First-principles data

| crystal | space group | functional | B0 [GPa] | expt. |
|---|---|---|---|---|
| ReAlGe | I4mm, no. 107 | r2SCAN | 207 | - |
| Cu2BeSnSe4 | I-4 | r2SCAN+rVV10 | 71 | - |
| RbPt3In5Ga | P3m1, no. 156 | r2SCAN+rVV10 | 55 | - |
| manganese mononitride (MnN) | C2, no. 5 | r2SCAN | 181 | MnN (I4/mmm): bulk modulus = 173 GPa (powder, X-ray diffraction in a diamond anvil cell) |
| W7Tc2Si | P4/mmm | r2SCAN | 312 | - |
| LaHfTaO6 | Pna21, no. 33 | r2SCAN+rVV10 | 176 | - |
| ruthenium monosilicide (RuSi) | Pnma, no. 62 | r2SCAN | 238 | - |
| Pt2AsTe3 | C2/m | r2SCAN | 46 | - |
| Ba4Zr3TeO12 | Im-3m, no. 229 | r2SCAN | 155 | - |
| HgBe3Te4 | P63mc, no. 186 | r2SCAN+rVV10 | 55 | - |
| AlRhF6 | Fm-3m, no. 225 | r2SCAN | 129 | - |
| Mg2PtAl | P63/mmc | r2SCAN | 97 | - |
| Sr7CrTa4V4O24 | P2/c, no. 13 | r2SCAN+U | 176 | - |
| LiCu4Sb | F-43m, no. 216 | PBEsol | 109 | - |
| Sc2MnCo3 | R-3m, no. 166 | r2SCAN | 123 | - |
| Cu2IrO5 | C2/c, no. 15 | r2SCAN | 157 | - |